DFT results

crystal & space group & observed & theory & cell volume per atom [Å³ per atom] \\
\hline
cubic yttrium tin tantalum oxide (YSn₂TaO₆) & No. 225 & - & r²SCAN & 14.5 \\
CsLuCdTe3 & Cmcm & volume = 36.40 Å³/atom (293 K, diffraction) & r²SCAN+rVV10 & 36.1 \\
AlPO4 & P-43n & volume = 20.21 Å³/atom (20 K, diffraction) & r²SCAN+rVV10 & 19.0 \\
hexagonal titanium niobium boride (TiNbB₄) & No. 191 & - & r²SCAN & 8.9 \\
CaNiGeH & P4/nmm & volume = 15.56 Å³/atom (diffraction) & GGA-PBEsol & 14.7 \\
BIO2F2 & Cc & - & r²SCAN+D4 & 13.9 \\
orthorhombic germanium diphosphide & No. 55 & - & r²SCAN & 22.6 \\
orthorhombic magnesium nickel boride (MgNiB) & No. 62 & - & r²SCAN & 11.6 \\